With GGA-PBEsol, we obtain for the (11-20) surface of rhombohedral Al2Ga2InSb5 [R3m, no. 160] (8.8 Å slab) a mean NN distance of 2.663 Å, a distance between the top and bottom atomic planes of the slab of 7.695 Å and a shortest interatomic contact of 2.626 Å.
With revPBE+D3, we obtain for a sheet of Ga2SeS [P3m1] (2 layers) a calculated band gap E_g of 1.9 eV.
With MACE-MPA-0 (machine-learned potential), we obtain for cubic Ga2PdLi [Fm-3m, no. 225] a volume per atom of 15 A^3/atom. Experimentally, it has a volume of 13.87 Å³/atom (diffraction).
With PBE+D3(BJ), we obtain for a neutral S vacancy (site 2 of 3) in TiMoS3Te [P3m1] (24-atom cell) a DOS within ~0.4 eV of E_F of 0.327 states/eV per atom and a largest local magnetic moment (spin contribution) of 0.000 μB.
With r²SCAN+rVV10, we obtain for the (001) surface of karrooite (Ti2MgO5) (10.1 Å slab) an IP of 6.4 eV.
With GGA-PBEsol, we obtain for monoclinic Al2GaInS6 [Cm, no. 8] a calculated band gap E_g of 1.5 eV.
With SevenNet-l3i5 (machine-learned potential), we obtain for Cd2TeSe [P-4m2] a Debye temperature (elastic) of 157.7 K.
With HSEsol, we obtain for the (11-20) surface of B2NP [R3m] (8.7 Å film) a calculated E_g (direct) of 1.864 eV.
With GGA-PBEsol, we obtain for a neutral Ge vacancy in Sn3GeTe4 [R3m] (32-atom cell) a mean outward displacement of first-shell atoms from the defect site of 0.262 Å and a maximum change in position of a host atom of 0.263 Å.
With GGA-PBE, we obtain for rhombohedral In7As2Sb5 [R3m, no. 160] an enthalpy of formation of -0.1 eV per atom.
Calculations on the (100) surface of tetragonal CuZrSiP [P4/nmm, no. 129] (5.3 Å slab) with GGA-PBEsol yield a surface energy of 2.1 J m⁻².
Calculations on the (010) surface of InGaAl2N4 [Cm] (8.1 Å film) with GGA-PBEsol yield a surface energy of 1.8 J m⁻².